First-principles data

Calculations on TaVO5 (space group P4/n) with r²SCAN yield a volume per atom of 13.0 A^3/atom. Experimentally, TaVO5 (Pnma) has a volume of 16.19 Å³/atom (diffraction).